{"compound": "Mg3In2Ga", "space_group": "Cmmm", "system": "(010) surface, 6.8 Å film", "method": "HSE", "remark": "doubtful", "WF [eV]": 3.92}
{"compound": "cubic BaKSb", "space_group": "F4̄3m", "system": "Te_Sb, 1 out of 8", "method": "LDA", "remark": "doubtful", "net spin magnetic moment per cell [Bohr magnetons]": 0.000, "largest local spin magnetic moment μ_spin [Bohr magnetons]": 0.000}
{"compound": "hexagonal ordered In₀.₅Ga₀.₅Se", "space_group": "P6̄m2", "system": "Sn_Ga (next to 1 In and 3 Se), 1 out of 12", "method": "r2SCAN+rVV10", "remark": "doubtful", "net spin magnetic moment per cell [Bohr magnetons]": 0.333, "largest local spin magnetic moment μ_spin [Bohr magnetons]": 0.054}
{"compound": "tetragonal Al₅MoTi₂", "space_group": "P4/mmm", "system": "Hf_Ti (site 2 of 2), 1 out of 8", "method": "HSE03", "density of states within about 0.4 eV of the Fermi energy [states/eV per atom]": 0.453}
{"compound": "hexagonal B₃Ir(112̄0) surface", "space_group": "P6̄m2", "system": "8.7 Å thin film", "method": "r²SCAN", "theoretical bandgap [eV]": 0.00}
{"compound": "LuF3", "space_group": "Pm-3m", "system": "neutral Lu vacancy, 32-atom cell", "method": "r2SCAN0", "theoretical energy separation between the highest filled and lowest empty states [eV]": 5.093, "net spin magnetic moment per cell [Bohr magnetons]": 3, "largest local spin magnetic moment μ_spin [Bohr magnetons]": 0.497}
{"compound": "tetragonal Mo₄Si₃V", "space_group": "I4/mcm", "method": "vdW-DF3-opt2", "density of states within about 0.4 eV of the Fermi energy [states/eV per atom]": 0.641}
{"compound": "rhombohedral C₇Si₅Ti₂", "space_group": "R3m", "system": "P_Si (site 2 of 5), 20% P doping", "method": "HSE", "remark": "doubtful: the moment doesn't fit the electron count, so bands are partly filled on this k-mesh", "theoretical maximum gap around the Fermi energy [eV]": 0.991, "theoretical energy separation between the highest filled and lowest empty states [eV]": 0.000, "net spin magnetic moment per cell [Bohr magnetons]": 0.875, "largest local spin magnetic moment μ_spin [Bohr magnetons]": 0.503}
{"compound": "tetragonal MgMnSi", "space_group": "P4/nmm", "system": "V_Si×, 24-atom host supercell, chemical potentials taken from the elemental phases", "method": "HSE", "remark": "doubtful: it includes the strain energy of another functional's geometry", "E_f [eV]": 1.23}
{"compound": "tetragonal ordered ZrTiGe₀.₅Si₀.₅", "space_group": "P4mm", "system": "Arᵢ×, 24-atom host supercell", "method": "LAK", "density of states within about 0.4 eV of the Fermi energy [states/eV per atom]": 0.642}
{"compound": "hexagonal Ge₃La₂Zn₆", "space_group": "P6̄2m", "method": "r²SCAN", "unit cell dimension a [Å]": 7.672, "unit cell dimension c [Å]": 4.137, "crystallographic density D_x [g/cm^3]": 6.992, "mean nearest-neighbour (NN) spacing [Å]": 2.645, "minimum distance between any two atoms [Å]": 2.489, "lab value": "a = 7.709, c = 4.15 Å (diffraction)"}
{"compound": "trigonal AlAs₄Ga₅Sb₂", "space_group": "P3m1", "system": "Te_Sb (next to 4 Ga), 1 out of 8", "method": "rev-vdW-DF2", "remark": "doubtful: it includes the strain energy of another functional's geometry", "ΔE_sub [eV]": -0.34}